First-principles data

compound	symmetry	case	theory	remark	theoretical electronic band gap [eV]	experiment
2H-SnS2	P-3m1	sheet, 2 layers	LDA (VWN)	-	1.33	SnS2 (P-3m1): band gap 2.27 eV (monolayer)
MgAg2Al	Fm-3m	-	DFT (PBE)	-	0.00	-
ordered Cs₀.₇₅Rb₀.₂₅Cl₀.₅Br₀.₅	I4/mmm, no. 139	-	HSE06@PBE	-	5.52	-
Ge₂SiC	P3m1, no. 156	(112̄0) slab, slab thickness = 7.0 Å	DFT (r2SCAN)	-	0.33	-
CuSb₂GaSe₅	P3m1, no. 156	-	DFT (PBE)	-	0.00	-
Lu4ScGaAl2O12	R3	-	hybrid DFT (HSE06)	-	5.66	-
ordered BiSbS₁.₅Te₁.₅	Cm, no. 8	2D slab, 1 ML	SCAN	-	0.87	-
2H-WTe₂	-	-	HSE06@PBE	-	1.23	WTe2 (1T' monolayer, Pmn21): band gap 0.06 eV (monolayer, film, doped, ARPES)
NbSn₂	Fddd, no. 70	(0 1 0) slab, slab thickness = 4.9 Å	DFT (PBEsol)	-	0.00	bulk NbSn2 (Fddd): band gap 0 eV (a metal, no gap)
Ti₄AlSi₄Ge₃	C2, no. 5	-	DFT (PBE)	-	0.00	-
ordered Al₀.₂₅Ga₀.₇₅Te₀.₅Se₀.₂₅S₀.₂₅	-	2D slab	DFT (LDA)	-	0.72	-
NaNbO3	R3c	(11-20) surface, 10.8 Å film	HSE06@PBE	-	4.51	bulk NaNbO3 (Pbcm): band gap 3.78 eV (295 K, spectroscopic ellipsometry)
AgBiO₂	C2/m, no. 12	(0 1 0) slab, slab thickness = 8.8 Å	hybrid DFT (HSE06)	-	2.14	-
ordered Na₀.₅Li₀.₅Ta₀.₅Nb₀.₅O₃	R3, no. 146	-	PW91	-	3.20	-
Zr₂Ag	I4/mmm, no. 139	(0 0 1) slab, slab thickness = 17.9 Å	PW91	-	0.00	-
HfCoNiSi₂	P4/nmm, no. 129	(1 0 0) slab, slab thickness = 3.7 Å	DFT (PBEsol)	-	0.00	-
MoCrSi2	P21	(001) surface, 9.4 Å film	DFT (r2SCAN)	-	0.00	-
Li₉Al₄	P1̄, no. 2	-	PBE+D3(BJ)	-	0.00	-
ZrGeTe₄	Cmc2₁, no. 36	-	hybrid DFT (HSE06)	doubtful: the step to a band edge, which was taken from another method's bands, may not hold here	0.60	optical gap 0.5 eV (roughly, an indirect gap, at room temperature, from a Tauc plot, on bulk flakes)
KSnAs	-	(10-10) film, about 7 Å thick	PBE0@PBE	-	1.53	-
Sb2Te3	R-3m	sheet, 3 layers	PBE+D3(BJ)	-	0.27	bulk Sb2Te3 (R-3m): band gap 0.3 eV (300 K)
monoclinic GaTe	C2/m, no. 12	2D slab, 1 ML	HSE06@PBE	-	2.00	GaTe (C2/m): band gap 1.67 eV (nanostructure, 4 layers, room-temperature photoluminescence peak)
chalcopyrite CuGaSe2	I-42d	-	DFT (PBEsol)	doubtful: the gap is so narrow that the bands may be crossed or inverted	0.14	band gap 1.68 eV (chalcopyrite)
SrAlGeH	P3m1, no. 156	(112̄0) slab, slab thickness = 8.5 Å	DFT (PBE)	-	0.55	-